Q: What does HSEsol give for Ga3AlAs4 [P3m1] (+1.5% uniaxial strain along [0001], other dimensions held)?
A: The theoretical smallest direct gap is 1.260 eV.
Measurements on Ga0.75Al0.25As (alloy, F-43m) find a band gap of 1.81 eV (film, 300 K, direct, reflectivity).

Task: estimate the WC result for Al4P3As [Pm, #6] (-1.5% biaxial strain in the (100) plane).
Answer: theoretical smallest direct gap 1.280 eV

Task: estimate the HSE06@PBE result for B8N7Sb [Fmm2].
Answer: theoretical smallest direct gap 2.188 eV

Task: estimate the HSE06@PBE result for Ge4S2SeTe [Pm] (+2% biaxial strain in the (001) plane, other dimensions held).
Answer: theoretical smallest direct gap 0.715 eV

Task: estimate the HSE06@PBE result for rock-salt ZnO [Fm-3m] (+3% shear strain between [110] and [001]).
Answer: theoretical smallest direct gap 3.276 eV
In experiments on unstrained ZnO (P63mc), the band gap is 3.44 eV.

Task: estimate the HSE06 result for FeSi-type ruthenium monosilicide (-0.75% biaxial strain in the (001) plane) (remark: doubtful: the step to a band edge, which was taken from another method's bands, may not hold here).
Answer: theoretical smallest direct gap 0.843 eV
In the lab, unstrained RuSi (P213) shows a band gap of 0.26 eV (electrical transport).

Q: What does PBE+D3(BJ) give for W3MoS6Se2 [P3m1, #156] (+3% uniaxial strain along [11-20], other dimensions held)?
A: The theoretical smallest direct gap is 0.931 eV.

Task: estimate the HSE06@PBE result for Sb4Se3Te3 [C2, #5].
Answer: theoretical smallest direct gap 0.982 eV

Task: estimate the PBE result for ScGaO3 [Pnma, #62] (+0.75% uniaxial strain along [001]).
Answer: theoretical smallest direct gap 4.044 eV

Q: What does PBE+D3(BJ) give for yttrium fluoride [Immm, #71]?
A: The theoretical smallest direct gap is 7.239 eV.

Q: What does GW (G0W0 from PBE) give for alumina [R-3, #148]?
A: The theoretical smallest direct gap is 8.650 eV.
When Al2O3 (α, R-3c) is measured, the band gap is 8.7 eV (single crystal).

Task: estimate the GW (G0W0 from PBEsol) result for hafnium oxide [Pca2_1, #29].
Answer: theoretical smallest direct gap 6.407 eV
In experiments on HfO2 (phase not stated), the smallest direct gap is 5.9 eV.